First-principles data

* BiHgK [#216]: r2SCAN volume 33.8 Å³ per atom
* CuPdZn [#99]: r2SCAN volume 13.1 Å³ per atom
* O₂Tl₅ [#164]: vdW-DF3-opt2 volume 23.9 Å³ per atom
* CrOs2Be [Fm-3m]: r2SCAN volume 12.0 Å³ per atom
* tetragonal thallium indium ditelluride [#140]: r²SCAN+rVV10 volume 32.8 Å³ per atom [expt.: volume 32.28 Å³/atom (diffraction)]
* Cl₃In₂Tl [#63]: r²SCAN+rVV10 volume 28.6 Å³ per atom
* F₆Ge₂TeTi [#1], NM calculation: r²SCAN+D4 volume 18.7 Å³ per atom
* TlPb3 [Pm-3m]: r2SCAN volume 30.7 Å³ per atom
* CuGeTa₆ [#200]: r2SCAN volume 16.8 Å³ per atom
* ZrOS [Pnma]: r²SCAN+rVV10 volume 16.8 Å³ per atom [expt.: ZrOS (P213): volume 15.40 Å³/atom (diffraction)]
* OsTeZr [#216]: r2SCAN volume 21.1 Å³ per atom
* cubic double perovskite strontium magnesium tungstate: r²SCAN+rVV10 volume 12.3 Å³ per atom